Computed values

AlB2-type B₂Ta, -2.4% uniaxial strain along [11-20] by PET-MAD-S 1.6 (machine-learned potential) → mean atomic volume 9.0 Å³ per atom [experiment: unstrained B2Ta (P6/mmm): volume = 8.90 Å³/atom (diffraction)]
tetragonal C₂Y, at 3 GPa by r2SCAN → electronic density of states near the Fermi level (within about 0.2 eV) 0.243 states/eV per atom, Fermi velocity averaged over the Fermi surface 9.766 10⁵ m/s, isotropically averaged Drude plasma energy 7.116 eV, ω_p (basal plane) 6.552 eV, intraband plasma frequency ω_p (E ∥ c) 8.129 eV, ⟨ρλ⟩ (orientational average) 10.34 10⁻¹⁶ Ω m²
CCdS₃ [R3̄c, No. 167] by PBEsol → incompressibility 55 GPa
wurtzite ZnS [P63mc], -2% biaxial strain in the (11-20) plane by r2SCAN → directional harmonic mean hole mass ⟨1/m_h*⟩⁻¹ 0.455 m_0 [experiment: unstrained ZnS (P63mc): hole mass = 1.4 m_e (along c, top)]
rock-salt CHf [Fm3̄m, No. 225] by PET-OMAD-S (machine-learned potential) → longitudinal sound speed in the polycrystalline material 5.841 km/s, v_t (polycrystal) 3.520 km/s, Debye temperature from elastic wave velocities 502.8 K [experiment: Debye temperature = 553 K (from elastic constants, per gram-atom of alloy)]
hcp Zr by LDA → mean atomic volume 21.8 Å³ per atom [experiment: volume = 23.28 Å³/atom (diffraction)]
ScZr₃ [Pm3̄m, No. 221] by revPBE → E_form 0.03 eV atom⁻¹
marcasite-type As₂Ru, -2.25% biaxial strain in the (100) plane by PBEsol → energy relative to the unstrained structure 17.39 meV/atom, mean in-plane stress σ_∥ (positive = tensile) -7.591 GPa
AgSn₃ [P6̄m2, No. 187] by PET-OMat-S (machine-learned potential) → incompressibility 51 GPa
zinc-blende InP, at 1.5 GPa by PET-MAD-S 1.6+D3(BJ) (machine-learned potential) → mean atomic volume 24.8 Å³ per atom [experiment: InP (F-43m) at ambient pressure: volume = 25.41 Å³/atom (diffraction)]
rock-salt ScSb [Fm-3m], at 3 GPa by PET-OMAD-S (machine-learned potential) → G_VRH 38.75 GPa, modulus of elasticity (Hill average) 100.6 GPa, elastic modulus C11 201.5 GPa, elastic modulus C12 23.82 GPa, elastic modulus C44 20.53 GPa, Poisson's ratio (Hill) 0.298
CHfN₂Zr₂ [I4/mmm, No. 139], on the lattice of Ti2HfCN2 by PBEsol → electronic density of states near the Fermi level (within about 0.2 eV) 0.234 states/eV per atom